{"formula": "germanium (Ge)", "sg": "No. 206", "case": "Ga at a substitutional site (GaGe), sublattice concentration 1/32", "xc": "optB86b-vdW", "remark": "doubtful: it includes the strain energy of another functional's geometry", "substitution energy E_sub [eV]": -0.08}
{"formula": "(10-10) wurtzite zinc monosulfide surface", "case": "t_film = 10.0 Å", "xc": "HSE06@PBE", "computed VBM–CBM gap [eV]": 3.35, "experiment": "bulk ZnS (2H, P63mc): band gap = 3.91 eV (2 K, gap at Gamma)"}
{"formula": "titanium (Ti)", "case": "slab cut parallel to the (001) plane, about 12 Å thick, with iron in place of the outermost titanium", "xc": "DFT-LDA", "DOS within ~0.2 eV of E_F [states/eV per atom]": 1.877, "spin polarization P close to the Fermi level [%]": -49.79, "maximum local spin moment [Bohr magnetons]": 2.226}
{"formula": "Ge1 Mg2 O6 Si1", "sg": "No. 8", "xc": "RPBE", "formation energy per atom [eV/atom]": -2.22}
{"formula": "Ge2 Ni1 Pt1", "sg": "No. 31", "xc": "DFT (PBEsol)", "lattice parameter along the a axis [Å]": 3.598, "b-axis lattice constant [Å]": 5.501, "cell length c [Å]": 5.950, "density ρ [g/cm3]": 11.25, "avg. NN distance r_NN [Å]": 2.416, "smallest interatomic separation [Å]": 2.406}
{"formula": "Mg1 O2 Zn1", "sg": "No. 115", "case": "neutral Mg vacancy (VMg), 32 atoms per supercell", "xc": "DFT (PBEsol)", "mean radial shift ⟨Δr⟩ of the defect's first neighbours (negative if inward) [Å]": 0.205, "maximum host-atom displacement Δr_max [Å]": 0.212}
{"formula": "tungsten(IV) sulfide (WS2)", "sg": "No. 194", "case": "nanosheet, layer count 2", "xc": "PBE+D3(BJ)", "electron affinity [eV]": 3.91, "experiment": "WS2 (R3m): electron affinity = 3.62 eV (film, 1 layer, inverse photoemission with UPS)"}
{"formula": "(110) CsCl-type YCu surface", "case": "t_film = 12.1 Å", "xc": "PW91", "computed VBM–CBM gap [eV]": 0.00, "experiment": "bulk YCu (B2 (CsCl type), Pm-3m): band gap = 0 eV (a metal, no gap)"}
{"formula": "cubic rubidium trifluorocadmate", "sg": "No. 221", "case": "Ba dopant on a Rb site (BaRb), sublattice concentration 1/8", "xc": "DFT (PBE)", "remark": "doubtful", "substitution energy E_sub [eV]": -1.27}
{"formula": "(001) lacunar spinel V4GaS8 surface", "sg": "No. 216", "case": "t_film = 14.4 Å", "xc": "r2SCAN meta-GGA", "remark": "doubtful", "workfunction [eV]": 5.24}
{"formula": "In2GaPAs2", "sg": "Imm2", "case": "neutral As vacancy (next to 2 Ga and 2 In), 30-atom cell", "xc": "HSE03", "computed widest band gap in the vicinity of the Fermi level [eV]": 1.169, "maximum local spin moment [Bohr magnetons]": 0.041}
{"formula": "(0001) 1T-Li2MnO2 surface", "case": "t_film = 5.2 Å", "xc": "PBE+U", "remark": "doubtful: it includes the strain energy of another functional's geometry", "specific surface energy [J m-2]": 0.42}
{"formula": "S4 Sn1 Zr1", "case": "nanosheet", "xc": "DFT (PBEsol)", "lattice parameter along the a axis [Å]": 3.629, "b-axis lattice constant [Å]": 6.379, "avg. NN distance r_NN [Å]": 2.547, "separation of the outermost nuclei along the surface normal [Å]": 2.932, "average distance from Zr to its 6 nearest neighbors [Å]": 2.566}
{"formula": "I6 Pb1 Sn1", "sg": "No. 146", "xc": "HSE06@PBE", "computed minimum direct band gap [eV]": 1.414}
{"formula": "elemental iron (Fe)", "sg": "No. 225", "xc": "r2SCAN meta-GGA", "remark": "doubtful", "DOS within ~0.4 eV of E_F [states/eV per atom]": 1.558}
{"formula": "Cd4 S1 Se2 Te1", "sg": "No. 111", "xc": "PET-OMAD-S (machine-learned potential)", "incompressibility [GPa]": 50}
{"formula": "(010) marcasite-type ruthenium diantimonide surface", "sg": "No. 58", "case": "t_film = 16.7 Å", "xc": "rVV10", "workfunction [eV]": 4.81}
{"formula": "Pt4GeSi", "sg": "Cmmm", "case": "neutral Ge vacancy, 24-atom cell, from the pure elements", "xc": "PET-OMAD-S (machine-learned potential)", "defect formation enthalpy ΔH_f [eV]": 2.30}
{"formula": "cubic barium zirconium oxide", "sg": "No. 221", "xc": "DFT (PBE)", "V/N [Å³/atom]": 15.2, "experiment": "volume = 14.73 Å³/atom (diffraction)"}
{"formula": "(11-20) rhombohedral germanium(II) telluride surface", "case": "t_film = 10.4 Å", "xc": "DFT-LDA", "ionization potential (IP) [eV]": 5.14}
{"formula": "(11-20) C1 N3 Ta2 W2 surface", "sg": "No. 156", "case": "t_film = 7.3 Å", "xc": "MACE-MPA-0 (machine-learned potential)", "specific surface energy [J m-2]": 2.19}
{"formula": "B4 magnesium monoxide", "xc": "HSE03", "computed VBM–CBM gap [eV]": 4.83, "experiment": "MgO (rocksalt, Fm-3m): band gap = 7.5 eV (approximate value)"}
{"formula": "Al1 Ga1 In2 N4", "sg": "No. 156", "xc": "HSE06@PBE", "computed widest band gap in the vicinity of the Fermi level [eV]": 1.569, "computed E_LUMO − E_HOMO [eV]": 1.569}
{"formula": "Hf1 Nb2 O8 Sr1", "sg": "No. 8", "xc": "DFT (PBE)", "remark": "doubtful", "reciprocal of the direction-averaged inverse hole effective mass [m_0]": 3.324}